First-principles data

Task: estimate the HSE06@PBE result for disilicon dinitride oxide (space group Cmc2₁).
Answer: computed band gap 6.6 eV

Q: What does DFT (PBEsol) give for BaHfNi₄Al₆ (space group P6/mmm) (uniaxially strained by -3% along [1-100])?
A: The computed band gap is 0.0 eV.

Q: What does LDA (VWN) give for WReS₂Te₂ (space group P-6m2) (under 1 GPa pressure)?
A: The computed band gap is 0.0 eV.

Q: What does DFT (PBEsol) give for Co₂Ru₃Al₅ (space group Cmmm)?
A: The computed band gap is 0.0 eV.

Task: estimate the HSEsol result for SnSeO5 (space group Pnma).
Answer: computed band gap 1.1 eV

Experimentally, Mg0.25Zn0.75O (alloy, P63mc) has a band gap of 3.83 eV (film, optical absorption).
Q: What does GW (G0W0@PBE) give for ordered Mg₀.₂₅Zn₀.₇₅O (space group P3m1) (uniaxial [0001] strain of -3%, laterally clamped)?
A: The computed band gap is 2.7 eV.

Q: What does DFT (PBEsol) give for BiSbO4 (space group P-4m2) (at 5 GPa)?
A: The computed band gap is 0.0 eV.

In the lab, In2Ge2O7 (C2/m) at ambient pressure shows a band gap of 4.43 eV.
Task: estimate the revPBE+D3(BJ) result for thortveitite-type indium germanate (under 5 GPa pressure).
Answer: computed band gap 2.1 eV

Q: What does DFT (PBE) give for Na2LiF3 (space group P-3m1) (+2% biaxial strain in the (0001) plane, other dimensions held)?
A: The computed band gap is 6.3 eV.

Task: estimate the HSE06@PBE result for ordered Mg₀.₂₅Cd₀.₅Zn₀.₂₅Te (space group I-4) (+0.5% biaxial strain parallel to (001)).
Answer: computed band gap 1.8 eV

Q: What does B3LYP give for CdHgSe2 (space group P-4m2) (at 4 GPa)?
A: The computed band gap is 1.2 eV.

Task: estimate the PBE0@PBE result for Ba2CaTeO6 (space group Fm-3m) (at 3 GPa).
Answer: computed band gap 6.1 eV

In experiments on GaP (wurtzite, P63mc), the band gap is 2.13 eV (nanostructure, 4 K).
Task: estimate the GW (G0W0@LDA) result for hexagonal gallium phosphide (uniaxial [11-20] strain of +2.4%, laterally clamped).
Answer: computed band gap 1.8 eV

When unstrained HfSe2 (P-3m1) is measured, the band gap is 1.13 eV.
Q: What does B3PW91 give for 1T-HfSe2 (space group P-3m1) (+1.5% shear strain between [11-20] and [0001]) (remark: doubtful: the step to a band edge, which was taken from another method's bands, may not hold here)?
A: The computed band gap is 1.4 eV.

Q: What does PBEsol0 give for ordered SnZnS₁.₅Se₀.₅ (space group P3m1)?
A: The computed band gap is 1.8 eV.

Task: estimate the DFT (PBE) result for LiPdO6Cl (space group P312).
Answer: computed band gap 1.3 eV